Calculated properties

| formula | symmetry | case | experimental value | theory | calculated Eg [eV] |
|---|---|---|---|---|---|
| Cu4Ni2Sn3Sb3 | #155 | - | - | r2SCAN | 0.00 |
| KPtO6I | P312 | +1.5% biaxial strain in the (11-20) plane, other dimensions held | - | PBEsol | 1.90 |
| InGaAl2Sb3As | #8 | - | - | HSE12s | 1.09 |
| AlLaSn | #194 | - | - | PBEsol+SOC | 0.00 |
| Ir5Pt3 | #123 | - | - | HSE06 | 0.00 |
| GaAlIn3BAs6 | #8 | - | - | HSE06 | 0.58 |
| BaRaSe2 | #47 | 3 + 3 superlattice | - | r2SCAN | 2.49 |
| Cu2InGaTe4 | #121 | - | Cu2InGaTe4 (alloy, I-42d): band gap = 1.27 eV (film, optical absorption) | r2SCANh | 0.85 |
| Cs4AuHCl2 | #10 | +0.5% uniaxial strain along [010] | - | r2SCAN | 2.71 |
| ScAlO3 | #11 | - | - | TASK | 6.19 |
| HfPb | #63 | - | - | HSE06 | 0.00 |
| ZnCdAl2As2O2 | #4 | - | - | PBEsol0 | 1.91 |
| TaPd | #129 | +3% biaxial strain in the (001) plane | - | LDA | 0.00 |
| BeZnGe2Sb3P | #1 | - | - | optB86b-vdW | 0.16 |
| Cs2Rb2KNa3S4 | #42 | - | - | PBEsol | 2.32 |
| Sc4SnO8 | #12 | on the lattice of Sc4GeO8 | - | optB86b-vdW | 4.09 |
| half-Heusler TaRhSn | - | +3% biaxial strain in the (001) plane | - | N12 | 0.85 |
| ZrTi2AgN | P4/mmm | -1% uniaxial strain along [110] | - | LDA | 0.00 |
| Pt8Co2ZnHg | #139 | - | - | HSE06 | 0.00 |
| Sc2Pt4Cu2B | #139 | - | - | MS1 | 0.00 |
| LuIr | #194 | +1.2% uniaxial strain along [0001] | - | r2SCAN+D3(BJ)+SOC | 0.00 |
| Ga4P2AsSb | #82 | on the lattice of Al4P2AsSb | - | LAK | 1.46 |
| Pd2AgZn | #123 | - | - | HSE06 | 0.00 |
| Pd9Al2In | #71 | - | - | PBEsol | 0.00 |